Within PBE0, tetragonal PbTiO$_3$ (P4mm) is found to have a calculated widest gap near the Fermi level of 3.638 eV and a calculated gap between filled and empty levels of 3.638 eV.
Within r²SCAN, monoclinic KO3Cl (P21/m) is found to have a calculated widest gap near the Fermi level of 5.944 eV and a calculated gap between filled and empty levels of 5.944 eV. Experiment gives KO3Cl (P21/m) a band gap of 8.0 eV (reflection and photoemission yield spectra).